Computed values

PBEsol+SOC gives Li2BeSnS4 in I-4 a hole conductivity effective mass (directional harmonic mean) of 0.615 mₑ.
r2SCAN+rVV10 gives WNi3 in P63/mmc (on the lattice of WIr3) (remark: doubtful) a density of electronic states g(E) within roughly 0.2 eV on either side of the Fermi level of 0.854 states/eV per atom.
r2SCAN+D3(BJ) gives 4H-SnS2 a mean atomic volume of 23.0 A^3/atom.
PBEsol+DMFT predicts that VMo in Pm-3m has a computed band-gap energy of 0.00 eV.
r2SCAN predicts that LiK2Rb2F5 in C2/m has a mean Li-site bond distance (CN = 6) of 2.378 angstrom.
r2SCAN gives Cd3Mg5S6Se2 in P3m1 a hole conductivity effective mass (directional harmonic mean) of 0.494 mₑ.
MEAM (force field) predicts that B2 NiMn in Pm-3m (+3% uniaxial strain along [001]) has a mean atomic volume of 11.6 A^3/atom. When unstrained NiMn (Pm-3m) is measured, the volume is 13.23 Å³/atom (diffraction).
BEEF-vdW predicts that WMo8 in I4/mmm (+1.2% biaxial strain in the (100) plane) has a computed band-gap energy of 0.00 eV.
PBEsol predicts that CdSiP2 in I-42d (remark: without LO-TO splitting) has a highest optical phonon frequency at Γ of 476 1/cm.
HSE06 predicts that Zn2GeSiN4 in Pm (on the lattice of Zn2SnSiN4) has a computed smallest valence-to-conduction band gap at the same k-point of 1.649 eV.
HSE06 gives InGa4PAs4 in R3m a mean atomic volume of 23.5 A^3/atom.
r2SCAN+D3(BJ) gives Al2Te2ClBr in Cm a mean atomic volume of 32.2 A^3/atom.
PBEsol predicts that Mo2GaC MAX phase in P63/mmc (+2% uniaxial strain along [1-100]) has a computed band-gap energy of 0.00 eV. In the lab, unstrained Mo2GaC (P63/mmc) shows a band gap of 0 eV (a metal, no gap).
GAM predicts that WMoRhAg in Pmmm has a formation energy from the elements of 0.50 eV/atom.
PBEsol predicts that NbRu2Ti in Fm-3m has a density of 9.604 g/cm^3, an average nearest-neighbor distance of 2.680 angstrom, an a-axis length of 6.190 angstrom and a mean Ti-site bond distance (CN = 8) of 2.680 angstrom.
PET-MAD-S 1.6 (machine-learned potential) gives CdZn2S3 in I-4m2 (-1.5% biaxial strain in the (001) plane) an average κL at room temperature of 11.06 W m⁻¹ K⁻¹, a κL perpendicular to c at room temperature of 12.41 W m⁻¹ K⁻¹ and a κl,avg (300 K, no isotope scattering) of 11.73 W m⁻¹ K⁻¹.
PBEsol gives Cd5Hg2S6Se in Imm2 (remark: doubtful: the gap is so narrow that the bands may be inverted) a CBM effective mass of 0.05 mₑ.
LDA predicts that orpiment (As2S3) (remark: doubtful: it relaxed to a cell whose proportions differ from the given one's by over 8%) has a mean atomic volume of 20.5 A^3/atom. Experiment gives As2S3 (P21/c) a volume of 23.38 Å³/atom (diffraction).
MACE-MPA-0 (machine-learned potential) predicts that ZrMoNi2Ge4 in P4mm has a Voigt–Reuss–Hill shear modulus of 66.23 GPa, a modulus of elasticity (Hill average) of 170.0 GPa, a C11 of 212.3 GPa, a C12 of 123.3 GPa, a C13 of 103.8 GPa and a C33 of 137.9 GPa.
HSE03 predicts that CuAu5Ga2 in I4/mmm has a mean atomic volume of 16.6 A^3/atom.
LDA predicts that Mn2Ge in P63/mmc (-1% biaxial strain in the (0001) plane) has a density of electronic states g(E) within roughly 0.2 eV on either side of the Fermi level of 1.052 states/eV per atom, a spin polarisation in the vicinity of the Fermi level of -26.00 % and a maximum local spin moment of 2.526 μ_B.
PET-MAD-S 1.6 (machine-learned potential) predicts that Ca2TeF2 in I4/mmm has a C44 of 24.04 GPa, a Poisson's ratio (Voigt–Reuss–Hill average) of 0.249, a longitudinal wave speed cL in a polycrystal of 4.978 km/s, a polycrystalline transverse sound velocity of 2.878 km/s and an elastic Debye temperature θD of 352.6 K.
rVV10 predicts that Mg2InGa in P4/mmm (remark: doubtful) has an avg. Fermi velocity vF of 10.36 10⁵ m/s.
SG4 gives LiYSe2 in R3m a mean atomic volume of 23.2 A^3/atom.
HISS gives SrFeCoSi2 in I-4m2 (+0.75% biaxial strain in the (001) plane) a density of electronic states g(E) within roughly 0.2 eV on either side of the Fermi level of 0.257 states/eV per atom, an energy relative to the unstrained structure of 1.707 meV per atom and a half-trace of the in-plane stress tensor (compression negative) of 2.163 GPa.
GAM gives BaLuAgSe3 in Cmcm a formation energy from the elements of -1.14 eV/atom.
LDA gives MoW5Ru2C2N2 in C2 (remark: doubtful: it includes the strain energy of another functional's geometry) a formation energy from the elements of -0.11 eV/atom.
PET-MAD-S 1.6 (machine-learned potential) gives In3Al2P2Sb3 in R3m a C44 of 23.24 GPa, a Poisson's ratio (Voigt–Reuss–Hill average) of 0.299, an empirically predicted hardness HV of 3.795 GPa, a longitudinal wave speed cL in a polycrystal of 4.278 km/s, a polycrystalline transverse sound velocity of 2.292 km/s and an elastic Debye temperature θD of 249.0 K.
LDA (VWN) gives HfMo2C2N in P3m1 a density of electronic states g(E) within roughly 0.2 eV on either side of the Fermi level of 0.334 states/eV per atom.
optB88-vdW predicts that CaPbC4N4S4 in C2 (remark: doubtful) has a hole conductivity effective mass (directional harmonic mean) of 1.538 mₑ.
PET-OMAD-S (machine-learned potential) predicts that YGa6AlN8 in P-42m has a Voigt–Reuss–Hill shear modulus of 71.07 GPa, a modulus of elasticity (Hill average) of 187.0 GPa, a C11 of 236.4 GPa, a C12 of 133.9 GPa, a C13 of 138.1 GPa and a C33 of 225.5 GPa.
EAM (force field) gives Ag10PtAu in Fmmm a B0 of 108 GPa.